Computed values

LiN3 (space group R-3m)
functional: PBEsol
remark: without LO-TO splitting
maximum zone-center phonon frequency (no LO-TO splitting): 2277 cm-1
expt.: LiN3 (C2/m): highest zone-centre phonon = 2092 cm⁻¹ (infrared-active asymmetric azide stretch)

Ba4Al6O12S (space group No. 217)
functional: PBEsol
remark: without LO-TO splitting
maximum zone-center phonon frequency (no LO-TO splitting): 930 cm-1

CrAu8 (space group No. 139)
functional: MACE-MPA-0 (machine-learned potential)
remark: without LO-TO splitting
maximum zone-center phonon frequency (no LO-TO splitting): 163 cm-1

Cu5Ge (space group No. 155)
functional: PBEsol
remark: without LO-TO splitting
maximum zone-center phonon frequency (no LO-TO splitting): 249 cm-1

UAsTe (space group P4/nmm), +3% biaxial strain in the (001) plane
functional: PBEsol
remark: without LO-TO splitting
maximum zone-center phonon frequency (no LO-TO splitting): 186 cm-1

tetragonal urea (CH4N2O), at 4 GPa
functional: rVV10
remark: without LO-TO splitting
maximum zone-center phonon frequency (no LO-TO splitting): 3471 cm-1
expt.: CH4N2O (P-421m): highest zone-centre phonon = 3453 cm⁻¹ (film, FTIR transmission)

Pd3CuO (space group No. 221)
functional: PET-OMat-S (machine-learned potential)
remark: without LO-TO splitting
maximum zone-center phonon frequency (no LO-TO splitting): 525 cm-1

BaTeCl6 (space group No. 5)
functional: WC
remark: doubtful; without LO-TO splitting
maximum zone-center phonon frequency (no LO-TO splitting): 303 cm-1